Computed values

* La2MnCoSiGe in Pmm2, 1 + 1 superlattice: PBE largest atomic spin magnetic moment 0.855 μ_B
* Cu₂AlInO₄ in P3m1, superlattice with 2/2 periodicity: LDA largest atomic spin magnetic moment 0.000 μ_B
* Mn₆AgZnC₂ in P4/mmm: HSE03 largest atomic spin magnetic moment 3.660 μ_B
* cobalt dioxide, sheet: LDA+U largest atomic spin magnetic moment 1.074 μ_B
* VTaO4 in I-4m2: PBE+U largest atomic spin magnetic moment 1.865 μ_B
* Cu₃RhN in Pm3̄m: PBEsol largest atomic spin magnetic moment 0.000 μ_B
* TiGaAl₂Sb₂As₂ in Pmm2, superlattice with 4/4 periodicity: rVV10 largest atomic spin magnetic moment 0.807 μ_B
* VPO₃, sheet, bilayer, 0° twist, O over deeper-lying O: r2SCAN+rVV10 (remark: doubtful) largest atomic spin magnetic moment 2.308 μ_B
* MnFeC₂O₆ in R32, superlattice with 2/2 periodicity: WC (remark: not the ground state; doubtful: the run may have ended in a false, metastable or unconverged electronic or spin state) largest atomic spin magnetic moment 4.136 μ_B
* Co2NiIrAl4 in P4/mmm, 1 + 1 superlattice: PBEsol (remark: doubtful) largest atomic spin magnetic moment 0.059 μ_B
* GdPtBi in F-43m: RPBE largest atomic spin magnetic moment 7.048 μ_B; vs lab value: ordered moment 7.6 μB (half-Heusler (MgAgAs type), for Gd, 0 K, neutron powder diffraction)
* Sb₂FeGaO₆ in R3: LDA (remark: not the ground state) largest atomic spin magnetic moment 4.066 μ_B
* PrTaTe in P4/nmm: PBEsol largest atomic spin magnetic moment 1.953 μ_B, DOS near E_F (about ±0.4 eV) 2.958 states/eV per atom, spin polarization near the Fermi level 70.04 %
* EuGe2 in P6/mmm: r2SCAN largest atomic spin magnetic moment 6.445 μ_B
* CsVI₃ in P6₃/mmc: LDA+U largest atomic spin magnetic moment 2.711 μ_B; vs lab value: ordered moment 1.64 μB (for V, extrapolated to 0 K, by neutron scattering)
* VTeSe, sheet, two layers, parallel, Se over Te: vdW-DF largest atomic spin magnetic moment 0.981 μ_B
* NaCuIn₂I₈ in P3m1, superlattice with 1/1 periodicity: HSEsol largest atomic spin magnetic moment 0.180 μ_B
* MgFeS₂O₈ in C2/m, superlattice with 1/1 periodicity: HSE06 largest atomic spin magnetic moment 3.721 μ_B
* TiVCo₄Sn₂ in P4/nmm, superlattice with 2/2 periodicity: PBEsol largest atomic spin magnetic moment 1.027 μ_B
* cobalt bromide, sheet, bilayer, 0° twist, Br over deeper-lying Br: HSEsol largest atomic spin magnetic moment 2.634 μ_B
* Heusler VCo₂Sn: LDA largest atomic spin magnetic moment 0.857 μ_B
* LaGdGe₂Sn₂ in I4̄m2, superlattice with 1/1 periodicity: LDA+U largest atomic spin magnetic moment 6.966 μ_B
* rhodochrosite (MnCO3) in R-3c: LDA (remark: not the ground state) largest atomic spin magnetic moment 4.801 μ_B; vs lab value: ordered moment 5 μB (calcite, for Mn)
* paraelectric hexagonal yttrium manganite: LDA largest atomic spin magnetic moment 3.417 μ_B; vs lab value: YMnO3 (hexagonal ferroelectric, P63cm): ordered moment 3.09 μB (for Mn, 1.5 K, neutron powder diffraction)